Computed values

crystal; space group; system; method; remark; result; experiment
ZrTi4Co; P4/mmm; (110) surface, 8.3 Å film; r²SCAN; doubtful; WF 4.0 eV; -
manganese aluminum germanide(100) surface; Pnma; thickness t = 6.2 Å; r²SCAN; doubtful: a missing or small moment may come from starting with too little spin, or none; theoretical band gap 0.0 eV; bulk MnAlGe (P4/nmm): band gap 0 eV (metallic, no gap)
IrNiSn4(101) surface; P4/mmm; thickness t = 3.6 Å; vdW-DF-C09; doubtful; electronic density of states near the Fermi level (within about 0.2 eV) 0.674 states/eV per atom; -
Cu2InBSe4; I-4; Cl substituting for Se, substituted fraction x = 1/20; HSE06; -; "theoretical width of the largest electronic gap close to E_F 1.045 eV; theoretical energy gap between occupied and unoccupied states 0.000 eV"; -
strontium metasilicate; Pm-3m; -; HISS; -; "theoretical width of the largest electronic gap close to E_F 6.289 eV; theoretical energy gap between occupied and unoccupied states 6.289 eV"; -
TiCr3CuTe8; R3m; -; AM05; -; "electronic density of states near the Fermi level (within about 0.4 eV) 0.452 states/eV per atom; spin polarization P close to the Fermi level 37.10 %; maximum spin magnetic moment on a single atom 2.953 μB"; -
AgAl7; R-3m; neutral Al vacancy defect (site 2 of 4), 32-atom simulation cell, Ag-rich chemical potentials; LDA; doubtful: it includes the strain energy of another functional's geometry; defect formation enthalpy ΔH_f 0.8 eV; -
hafnium germanate; C2/c; In substituting for Hf, substituted fraction x = 1/4; PET-OMat-S (machine-learned potential); -; substitutional energy 8.1 eV; -
LiH2OCl; Pmma; S substituting for Cl, substituted fraction x = 1/8; DSH; doubtful; theoretical width of the largest electronic gap close to E_F 4.540 eV; -
Mg2Zn3S3O2; P1; -; r²SCAN; doubtful; hole effective mass (harmonic mean over directions) 0.736 m₀; -
V2Sn3S10; C2/m; ultrathin sheet, layer count 1; r2SCAN+D3(BJ); -; conduction band minimum below the vacuum level 6.3 eV; -
antiperovskite Sc3InN; Pm-3m; C substituting for N, substituted fraction x = 1/8; r²SCAN; -; electronic density of states near the Fermi level (within about 0.4 eV) 0.432 states/eV per atom; -
Pt2Sn3; R-3c; -; r2SCAN+SOC; doubtful; electronic density of states near the Fermi level (within about 0.2 eV) 0.310 states/eV per atom; -
GdCoSi3(100) surface; I4mm; thickness t = 6.0 Å; PBEsol; -; surface formation energy 1.5 J/m2; -
KNaTl2O2; Cm; Zn substituting for Tl (site 1 of 2), substituted fraction x = 1/12; r²SCAN; -; "a-axis lattice constant 13.02 Å; b-axis lattice constant 3.540 Å; unit cell dimension c 6.050 Å; average bond length at the dopant site (3 nearest neighbors) 1.917 Å; lattice volume change on a per-atom basis 0.658 %"; -
Ti2Pd2Sn; R-3m; -; vdW-DF; -; "electronic density of states near the Fermi level (within about 0.2 eV) 0.786 states/eV per atom; spin polarization P close to the Fermi level 52.05 %; maximum spin magnetic moment on a single atom 0.806 μB"; -
yttrium monocarbide(010) surface; C2/m; thickness t = 7.0 Å; HSE06; -; electronic density of states near the Fermi level (within about 0.2 eV) 0.395 states/eV per atom; -
NbV2C2(11-20) surface; R-3m; thickness t = 9.0 Å; HSE06; -; theoretical band gap 0.0 eV; -
W3Si5C8; Pm; neutral C vacancy defect (site 6 of 8), 64 atoms per supercell; optPBE-vdW; doubtful: the result may owe much to the strain of another method's geometry; electronic density of states near the Fermi level (within about 0.4 eV) 0.315 states/eV per atom; -
ScInAl; P-6m2; neutral In-on-Sc antisite, 36-atom cell; revTPSS; -; electronic density of states near the Fermi level (within about 0.4 eV) 0.446 states/eV per atom; -
AuAg8(100) surface; I4/mmm; thickness t = 12.9 Å; PBEsol; doubtful; electronic density of states near the Fermi level (within about 0.2 eV) 0.262 states/eV per atom; -
Ba2YS3(010) surface; C2/m; thickness t = 6.3 Å; r²SCAN; -; surface formation energy 0.9 J/m2; -
L12 VPd3; -; K substituting for vanadium, substituted fraction x = 1/8; HSEsol; -; "electronic density of states near the Fermi level (within about 0.4 eV) 0.613 states/eV per atom; spin polarization P close to the Fermi level 40.58 %; total magnetization of the cell 11.68 μB; maximum spin magnetic moment on a single atom 2.050 μB"; -
TaWMoP3; R3; V substituting for Ta, 1 in 4; r2SCAN+SOC; -; substitutional energy 0.1 eV; -
TiMnO4; Cccm; neutral O vacancy defect (next to 1 Mn and 2 Ti), 36 atoms per supercell; r²SCAN; -; "total magnetization of the cell 18 μB; maximum spin magnetic moment on a single atom 3.202 μB"; -
MnFeGe(010) surface; Pmmn; thickness t = 9.4 Å; PBEsol; -; total magnetic moment per atom 1.7 Bohr magnetons per atom; -
La5AuSn2; Pbam; As substituting for Sn, substituted fraction x = 1/8; r2SCAN+SOC; -; electronic density of states near the Fermi level (within about 0.4 eV) 0.910 states/eV per atom; -
Y4AgZn; P4/mmm; -; r²SCAN; -; heat of formation -0.2 eV/atom; -
SrSe3; P-421m; -; HSE06; -; theoretical band gap 2.0 eV; -
IrAg2CuAl4; P3m1; neutral Ag on the Al site (next to 3 Ir), 32 atoms per supercell; r²SCAN; -; electronic density of states near the Fermi level (within about 0.4 eV) 0.250 states/eV per atom; -
Ga4Al2P3Sb3; Pm; -; HSE06; -; "theoretical width of the largest electronic gap close to E_F 0.460 eV; theoretical energy gap between occupied and unoccupied states 0.460 eV"; -
Nb5Sn; Cmmm; (100) surface, 6.9 Å film; HSE03; -; theoretical band gap 0.0 eV; -